Bi4Si3O12 (I-43d): theory against experiment

Lattice thermal conductivity at 300 K
- calculated, Boltzmann equation in PET-MAD, on a structure that the potential relaxed and DFT didn't, by the Boltzmann equation in a learned potential: 2.35 W/(m K)
- measured: 2.82 W/(m K) (thermal conductivity, ceramic, tape sintered at 900 C)
- measured: 3.29 W/(m K) (thermal conductivity, single crystal, 298 K, thermal diffusivity and specific heat)